When CoLa4Zn3 [P4/mmm] is calculated with r2SCAN, the volume is 25.6 A^3/atom.
We ran r2SCAN on InIrO6Sr2 double perovskite and found that its volume is 13.1 A^3/atom.
When Ge5Te6 [C2/m] is calculated with r²SCAN+rVV10, the volume is 26.9 A^3/atom.
We ran r²SCAN+U on Cs2MnO12P4 [P21/c] and found that its volume is 15.8 A^3/atom. Experiment gives it a volume of 15.71 Å³/atom (diffraction).
When MnO6TiW [P-31c] is calculated with r²SCAN+U, the volume is 11.4 A^3/atom.
We ran r²SCAN+U on Cl9K3LiMn2 [P-3m1] and found that its volume is 24.2 A^3/atom.
When F9Na2Rb3Zn [P-3m1] is calculated with r2SCAN, the volume is 15.4 A^3/atom.
We ran r²SCAN+rVV10 on In6Te7 [P21/m] and found that its volume is 31.2 A^3/atom.
When CdCl8Cu3 [C2/m] is calculated with r²SCAN+rVV10, the volume is 21.9 A^3/atom.
We ran r2SCAN on Cd2UO5 [C2/c] and found that its volume is 14.6 A^3/atom.
We ran r²SCAN+U+rVV10 on Br6Co2CsK [C2/c] and found that its volume is 34.9 A^3/atom.
We ran r2SCAN on Al2MgZn6 [Immm] and found that its volume is 15.8 A^3/atom.
When Ce3Cu3Sb4 [I-43d] is calculated with r2SCAN, the volume is 23.6 A^3/atom.
When Au5Pd3 [Cmmm] is calculated with r2SCAN, the volume is 16.5 A^3/atom.
When Ca2LaPt9 [R-3m] is calculated with r2SCAN, the volume is 18.6 A^3/atom.
When Co2IrSc3Sn3 [P-62m] is calculated with r2SCAN, the volume is 18.4 A^3/atom.
When B8CaH4O15 [P21] is calculated with r2SCAN, the volume is 10.3 A^3/atom. When it is measured, the volume is 10.31 Å³/atom (120 K, diffraction).
We ran r2SCAN on CaF8Mg2Sr [I-4] and found that its volume is 13.3 A^3/atom.
We ran r²SCAN+rVV10 on C4H12CuN10O8 [P21/c] and found that its volume is 8.9 A^3/atom. Measurements on it find a volume of 9.42 Å³/atom (296 K, diffraction).
When Li4Ni2(HPO4)3(PO4) [P1] is calculated with r²SCAN+U, the volume is 9.8 A^3/atom.
We ran r²SCAN+U+rVV10 on VCl4 [P-1] and found that its volume is 27.9 A^3/atom.
When Ni8PtY3 [R3m] is calculated with r2SCAN, the volume is 14.3 A^3/atom.
We ran r2SCAN on Ir3Si4Zr2 [Cmce] and found that its volume is 15.2 A^3/atom.
We ran r2SCAN on B2BaS4 [Cccm] and found that its volume is 21.6 A^3/atom. In experiments on B2BaS4 (Cc), the volume is 20.99 Å³/atom (diffraction).